Compound & Symmetry & Case & Functional & Remark & Result & experimental value \\
\hline
alpha-zirconium & - & - & optB88-vdW & - & density of states within about 0.2 eV of the Fermi level 1.142 states/eV per atom; mean Fermi velocity 3.200 10⁵ m/s & - \\
trigonal ZrSn3O8 & P3m1 & - & DFT-LDA & - & calculated smallest direct gap 1.982 eV & - \\
tetragonal ordered Ga0.4Al0.6Sb0.2As0.8 & I-4m2 & - & GGA-PBEsol & - & calculated band gap 0.84 eV & - \\
Ga8NAs4Sb3 & P3m1 & - & DFT-LDA & - & energy of formation -0.12 eV/atom & - \\
TaNbP2 & Pmm2 & - & SCAN & doubtful & mean Fermi velocity 3.778 10⁵ m/s & - \\
orthorhombic ordered Sn0.1Ge0.9 & Imm2 & - & GFN1-xTB (tight binding) & - & volume 25.0 Å³/atom & - \\
zinc-blende ZnS & - & -0.75% biaxial strain in the (110) plane & Stillinger-Weber (force field) & - & volume 19.6 Å³/atom & unstrained ZnS (F-43m): volume 19.84 Å³/atom (diffraction) \\
vacancy-ordered double perovskite cesium tellurium chloride & - & -1% uniaxial strain along [110] & GGA-PBEsol & - & density 3.557 g/cm³; mean distance to the nearest neighbour 2.792 Å; shortest distance from Cs to its first shell of neighbours 3.655 Å; longest distance from Cs to its first shell of neighbours 3.696 Å; mean transverse strain 0.243 % & unstrained Cs2TeCl6 (K2PtCl6 type, Fm-3m): density 3.501 g/cm³ (298 K, pycnometry in toluene) \\
rhombohedral Ga7P2As5 & R3m & - & DFT-LDA & - & mean electron mass 0.04 m_e & - \\
trigonal Sn2SiGe3 & P3m1 & -0.75% biaxial strain in the (0001) plane & r²SCAN & - & volume 25.9 Å³/atom & - \\
rhombohedral VMo2TaC4 & R3m & -3% biaxial strain in the (10-10) plane & revPBE & - & density of states within about 0.2 eV of the Fermi level 0.490 states/eV per atom & - \\
BaSrZr2O6 & Amm2 & +1% uniaxial strain along [001] & GGA-PBEsol & - & calculated smallest direct gap 3.451 eV & - \\
rhombohedral Co2Ni3Si10 & R-3m & - & GGA-PBEsol & - & energy of formation -0.53 eV/atom & - \\
trigonal ordered Na1.5Li1.5Sb & P3m1 & on the lattice of Na3Li3As2 & GGA-PBE & - & mean distance to the nearest neighbour 2.764 Å; mean distance from the Sb site to its 11 nearest neighbours 2.986 Å & - \\
SbAlNP & R3m & - & PET-MAD-S 1.6 (machine-learned potential) & - & volume 18.7 Å³/atom & - \\
hexagonal tungsten(VI) oxide & P6/mmm & - & DFT-LDA & - & bulk modulus 195 GPa & WO3 (P21/c): bulk modulus 27 GPa \\